Calculated properties

With PBE, we obtain for K3B6O10Br (R3m) a length of lattice vector a of 10.201 Å and a lattice constant c of 9.063 Å. Experimentally, K3B6O10Br (R3m) has a = 10.125, c = 8.869 Å (296 K, diffraction). With revPBE+D3, we obtain for MnGa4 (Im-3m) a compressional wave velocity v_p of 5.46 km s⁻¹, a transverse elastic wave velocity of 3.32 km s⁻¹ and a θ_D of 425 K. As measured, it has a Debye temperature of 389 K (cubic PtHg4 type, calorimetric, relaxation calorimetry). Calculations on rhombohedral perovskite lanthanum aluminum oxide with r2SCAN yield a cohesive energy (E_c) of 6.83 eV atom⁻¹. With LAK, we obtain for zinc-blende beryllium telluride an isotropic modulus of rigidity of 43.9 GPa, an isotropic modulus of elasticity E of 105 GPa, a ν (polycrystalline) of 0.192, an elastic stiffness coefficient c11 of 101 GPa, an elastic stiffness coefficient c12 of 34.6 GPa and an elastic stiffness coefficient c13 of 34.6 GPa. In experiments on BeTe (F-43m), the C11 is 89 GPa (film, Raman frequencies of folded acoustic phonons). Calculations on fluorite calcium fluoride with r²SCANh yield a TO phonon frequency at Γ of 265 cm-1. When it is measured, the zone-centre TO phonon is 257 cm⁻¹ (fluorite, F1u mode, infrared). With revPBE+D3, we obtain for beta-gallium(II) sulfide an atomic volume of 21.0 Å³ per atom. Measurements on GaS (P63/mmc) find a volume of 21.57 Å³/atom (diffraction). Calculations on ε-iron monosilicide (P2_13, no. 198) with PBEsol yield an elastic stiffness coefficient c33 of 422 GPa, an elastic stiffness coefficient c44 of 166 GPa and an elastic stiffness coefficient c66 of 166 GPa. In experiments on FeSi (P213), the C44 is 125.2 GPa (single crystal, 300 K). Calculations on rock-salt yttrium antimonide (Fm-3m, no. 225) with r2SCAN yield a ν (polycrystalline) of 0.240, an elastic stiffness coefficient c12 of 19.9 GPa and an elastic stiffness coefficient c13 of 19.9 GPa. Calculations on scandium aluminate perovskite (Pnma, no. 62) with BEEF-vdW yield a length of lattice vector a of 5.257 Å, a unit-cell parameter b of 7.328 Å and a lattice constant c of 4.978 Å. In experiments on it, a = 5.232, b = 7.204, c = 4.937 Å (diffraction, on the paper's own axes). With BLYP, we obtain for TmFeO3 (Pnma) (remark: in its own antiferromagnetic order; 4f moments left out) a total magnetic moment per atom of 0.00 μ_B/atom. Calculations on PbF2 (Fm-3m) with rVV10 yield a ΔH_f of -2.51 eV atom⁻¹. In experiments on it, the formation enthalpy is -2.336 eV/atom (β, 298 K). With r²SCANh, we obtain for CsCl-type cesium iodide an atomic volume of 49.2 Å³ per atom. Experimentally, CsI (Pm-3m) has a volume of 47.62 Å³/atom (diffraction).